First-principles data

r2SCAN run on Cr1 Cu1 F6 Na2 [#58] finished: maximum local spin moment = 2.880 Bohr magnetons
rSCAN run on Ga2Al3AsSb4 [Imm2] finished: hole effective mass m_h* harmonically averaged over directions = 0.131 m₀
PBE+D3(BJ) run on Hf2 S6 Zr1 [#148], -1% biaxial strain in the (0001) plane (remark: without LO-TO splitting) finished: maximum zone-center phonon frequency (no LO-TO splitting) = 335 1/cm
SevenNet-0 (machine-learned potential) run on Hf1 O8 Ti2 W1 [#6], -0.5% biaxial strain in the (001) plane finished: cell volume per atom = 11.6 Å³/atom
PBE run on Nb2CN [I4/mmm] finished: mass density = 7.965 g cm⁻³, mean nearest-neighbour (NN) spacing = 2.210 Å, cell parameter a = 4.443 Å, c = 17.89 Å
PBEsol run on Al1 O3 Sc1 [#160], -2% uniaxial strain along [11-20] (remark: doubtful) finished: electron band mass = 1.51 m₀
PBE run on monoclinic Li2ZrO3 [#15], -1% biaxial strain in the (001) plane finished: distance from Li to its farthest first-shell neighbor = 2.401 Å, relative change in the (001) interplanar spacing = 0.397 %
PET-MAD-S 1.6 (machine-learned potential) run on In1 N2 Sc1 [#12], +2% biaxial strain in the (001) plane, other dimensions held finished: energy difference ΔE with respect to the unstrained lattice = 13.49 meV/atom, mean in-plane stress σ_∥ (positive = tensile) = 8.796 GPa
PBEsol run on SnGeBi4Te8, sheet, +1% uniaxial strain along a shortest lattice vector finished: cell parameter a = 4.368 Å, cell length b = 7.494 Å, mean nearest-neighbour (NN) spacing = 3.022 Å, thickness between the outermost atoms = 11.03 Å, distance from tellurium to the closest atom in its first coordination shell = 2.994 Å, distance from Te to its farthest first-shell neighbor = 3.276 Å
optB88-vdW run on rock-salt InN (remark: doubtful) finished: electronic density of states near the Fermi level (within about 0.2 eV) = 0.032 states/eV per atom
vdW-DF-C09 run on KLaTi2O6 [Amm2], -2% biaxial strain in the (001) plane finished: calculated energy band gap = 1.81 eV
PBE+U run on Sr4CaMn5O15 [P2/m] finished: cell parameter a = 8.571 Å, cell length b = 3.916 Å, c = 8.586 Å, angle β between the conventional lattice vectors a and c = 90.10 °
PET-OMat-S+D3(BJ) (machine-learned potential) run on Cd1 S2 Zn1 [#156] finished: cell volume per atom = 22.2 Å³/atom
PBEsol run on rhombohedral GeTe, +0.8% biaxial strain in the (11-20) plane finished: cell parameter a = 4.184 Å, c = 10.58 Å, mass density = 6.258 g cm⁻³, mean nearest-neighbour (NN) spacing = 2.826 Å, distance from germanium to the closest atom in its first coordination shell = 2.826 Å, distance from Ge to its farthest first-shell neighbor = 3.171 Å [experiment: unstrained GeTe (R3m): density = 6.2 g/cm³ (approximate); unstrained GeTe (rhombohedral, R3m): a = 4.156, c = 10.663 Å]
TPSS run on beta-Li3AsO4 (remark: doubtful: it includes the strain energy of another functional's geometry) finished: formation energy from the elements = -1.93 eV atom⁻¹ [experiment: formation enthalpy = -1702.4 kJ/mol (298 K)]
GFN1-xTB (tight binding) run on N1 Ti1, -3% uniaxial strain along [001] finished: cell volume per atom = 9.1 Å³/atom [experiment: unstrained N1 Ti1 (Fm-3m): volume = 9.51 Å³/atom (diffraction)]
PBE run on ScIn3O6 [R3], +0.8% biaxial strain in the (0001) plane finished: energy difference ΔE with respect to the unstrained lattice = 1.464 meV/atom, mean in-plane stress σ_∥ (positive = tensile) = 2.396 GPa
rigid-ion Morse (force field) run on cubic BaTiO3 [#221], at 4 GPa, started as Pm-3m finished: cell volume per atom = 12.5 Å³/atom [experiment: BaTiO3 (Pm-3m) at ambient pressure: volume = 13.14 Å³/atom (298 K, diffraction)]
PBE run on PbSnSe2 [R-3m], +3.6% uniaxial strain along [11-20], other dimensions held finished: energy difference ΔE with respect to the unstrained lattice = 8.610 meV/atom, uniaxial tensile stress (negative in compression) = 2.693 GPa
RPBE run on P1 W1 [#225], at 2.5 GPa finished: calculated energy band gap = 0.00 eV [experiment: P1 W1 (B31, Pnma) at ambient pressure: band gap = 0 eV (a metal, no gap)]
PBEsol run on As1 Nb1 [#109], -2% biaxial strain in the (001) plane finished: relative change in the (001) interplanar spacing = 2.257 %
PBEsol run on kesterite-type MgCu2SnS4 finished: electron band mass = 0.09 m₀
PBE run on NbCrCN [P3m1], +2% biaxial strain in the (11-20) plane finished: electronic density of states near the Fermi level (within about 0.2 eV) = 0.202 states/eV per atom, energy difference ΔE with respect to the unstrained lattice = 15.50 meV/atom, mean in-plane stress σ_∥ (positive = tensile) = 12.70 GPa
LDA run on As1 Cu1 N2 [#122], on the lattice of CuPN2 finished: mean nearest-neighbour (NN) spacing = 1.786 Å, As-site bond length averaged over the 4 nearest neighbours = 1.745 Å